Calculated properties

[r²SCAN+rVV10] CdSc2S4 thiospinel: formation energy = -1.8 eV/atom
[r²SCAN] Zr4BeB7 (zirconium beryllium boride) (space group P-6m2, no. 187), (11-28) slab: work function = 3.8 eV
[r²SCAN] BaSr2HgHf2Zr2O12 (space group C2): shear modulus = 88 GPa, Young's modulus = 225 GPa
[a model fitted to full electron-phonon transport (PBEsol, on bands fitted to HSE06's)] TlLaS2 (space group R-3m), carriers: holes: best power factor with holes, as a mean over directions, by a model fitted to full matrix elements = 2.6 μW/(cm K²)
[r²SCAN+rVV10] Bi(IO3)(SO4) (bismuth iodate sulfate) (space group P21/c, no. 14): highest vibration at Γ, without the longitudinal shift = 1179 cm⁻¹, scattering efficiency of the strongest Raman line between 700 and 1400 cm⁻¹ = 619.1 10⁻⁹ per cm and steradian, share of the strongest Raman line between 700 and 1400 cm⁻¹ in the spectrum's area = 20 %, scattering efficiency of all the Raman lines between 700 and 1400 cm⁻¹, longitudinal ones aside = 1362.8 10⁻⁹ per cm and steradian
[r²SCAN+rVV10] Al3AsSe2S (space group Cm), (001) surface (remark: may be polar): surface energy = 0.8 J/m2
[r²SCAN] Li4NiGa2 intermetallic (space group R-3m, no. 166): mean linear thermal expansion at 300 K in the full quasi-harmonic approximation by r2SCAN = 36.8 10⁻⁶/K, share of the positive part of the expansion at 300 K that modes with a negative Grüneisen parameter cancel, by r2SCAN = 0.00 %, product of Young's modulus and the square of r2SCAN's mean linear expansion at 300 K = 70.4 J/(m³ K²)
[r²SCAN] MgZn2O3 (magnesium zinc oxide) (space group P63mc, no. 186), temperature: 300, grain: 20: lattice thermal conductivity along c at 300 K by the Boltzmann equation in r2SCAN = 25.69 W/(m K)
[Boltzmann equation in r²SCAN] RaSrCu4O8 (radium strontium copper oxide) (space group Pmmm, no. 47): share of the lattice thermal conductivity that is tunnelling between modes at 300 K by the Boltzmann equation in r2SCAN = 3.59 %, ratio of the lattice thermal conductivity in r2SCAN at 300 K in the best direction to that in the worst = 9.6, lattice thermal conductivity in r2SCAN at 300 K in the worst direction = 2.23 W/(m K), mean width of the phonons, as a share of their frequency, in r2SCAN at 300 K = 1.8 %, mean lattice thermal conductivity at 300 K by the Boltzmann equation in r2SCAN = 8.86 W/(m K)
[HSE06] NaAgGaAlO4 (space group P21, no. 4): calculated band gap = 2.9 eV
[DD-r²SCANH with spin-orbit coupling] CdTa2N4 (cadmium tantalum nitride) (space group Fd-3m, no. 227): excess of the least direct gap over the band gap by DD-r2SCANH = 0.00 eV
[HSE06] Ra6ThO8 (radium thorium oxide) (space group Fm-3m, no. 225): calculated band gap = 3.6 eV
[HSE06] LaBiOSe2 (space group R-3m): calculated band gap = 1.7 eV
[PBEsol] Cs3AgAl4O8 (cesium silver aluminum oxide) (space group P-1, no. 2): density = 4.14 g/cm³, energy above competing phases = 86 meV/atom
[r²SCANh] CaTiO3 (calcium titanate) (space group Pbcm, no. 57) (remark: without LO-TO splitting): highest zone-center phonon frequency = 845 cm-1
[HSE06] Cu2WTe4 (copper tungsten telluride) (space group I-42m, no. 121): calculated band gap = 1.2 eV
[r²SCAN+U+rVV10] Nb2VO6 (niobium vanadium oxide) (space group P42/mnm, no. 136): formation energy = -2.9 eV/atom
[r²SCAN] bixbyite alumina (space group Ia-3, no. 206): volume = 9 Å³/atom; vs observed: Al2O3 (R-3c): volume 8.49 Å³/atom (298 K, diffraction)
[r²SCAN] VCr2Si6 (space group I4/mmm): phonon-limited resistivity at 300 K = 33 μΩ cm
[r²SCAN+D4] LiI2 (space group Cm): net magnetic moment = 0.0 μB/atom
[r²SCAN] Ta10Co10AlGe9 (tantalum cobalt aluminum germanide) (space group P-4, no. 81): formation energy = -0.4 eV/atom
[r²SCAN+rVV10] Sb4As2Te3 (space group P-3m1, no. 164): volume = 29 Å³/atom
[r²SCAN, without spin-orbit coupling, over all directions] thortveitite-type Mg2As2O7 (space group C2/m): mean electron effective mass = 0.43 m_e
[r²SCAN] Fe4Ni3 (space group P-1): density = 8.41 g/cm³, energy above competing phases = 30 meV/atom, cohesive energy = 4.71 eV/atom, states at Fermi level = 0.69 per eV per atom
[r²SCAN+U] AgCu3V4O12 (space group R3): net magnetic moment = 0.0 μB/atom
[a learned potential, on a structure that the potential relaxed and DFT didn't] W2Tc3Al intermetallic (space group P4/mmm, no. 123): volume by a learned potential, on a structure that it relaxed and DFT didn't = 14.66 Å³ per atom, formation energy by a learned potential, on a structure that it relaxed and DFT didn't = -0.215 eV per atom, energy above rivals by a learned potential, on a structure that it relaxed and DFT didn't = -14 meV per atom
[r²SCAN] BeSiP2 (space group Pca21, no. 29): net magnetic moment = 0.0 μB/atom
[r²SCAN] Cs2Cr2Te3 (cesium chromium telluride) (space group P-1, no. 2) (remark: the magnetic order is undecided): net magnetic moment = 0.3 μB/atom
[r²SCAN] Cu4CdZnO8 (space group P2/c): lattice thermal conductivity along a at 300 K by the Boltzmann equation in r2SCAN = 1.95 W/(m K), lattice thermal conductivity along b at 300 K by the Boltzmann equation in r2SCAN = 2.55 W/(m K), lattice thermal conductivity along c at 300 K by the Boltzmann equation in r2SCAN = 2.17 W/(m K), free path beyond which half of the heat is carried at 300 K by the Boltzmann equation in r2SCAN = 6.0 nm, mean lattice thermal conductivity with one isotope of each element at 300 K by the Boltzmann equation in r2SCAN = 2.24 W/(m K), share of the heat-carrying phonons' scattering that is by four-phonon collisions at 300 K by the Boltzmann equation in r2SCAN = 15.7 %
[r²SCAN] MnCoP4 (space group P21212), (102) surface, no spin: surface energy = 1.6 J/m2
[r²SCAN] Sc2Se3 (scandium(III) selenide) (space group Fddd, no. 70): shear modulus = 35 GPa, Young's modulus = 87 GPa
[r²SCAN] rhombohedral barium titanate (space group R3m, no. 160): shear modulus = 52 GPa, Young's modulus = 137 GPa; vs observed: BaTiO3 (P4mm): Young's modulus 110 GPa (ceramic, poled); BaTiO3 (tetragonal, P4mm): shear modulus 67 GPa (polycrystal, 293 K)